DFT results

1. Ba2MoO5 in P1, (01-1) surface, ending in O (out of BaO) over O, MoO, Ba (out of BaO) and O, from the bulk band edges: hybrid DFT (HSE06) electron affinity 2.31 eV
2. Cr3P in I-4: DFT (r2SCAN) ΔHf -0.26 eV atom⁻¹ [observed: formation enthalpy -184.2 kJ/mol, or -0.4774 eV/atom (powder, 298.15 K, Knudsen effusion and DSC)]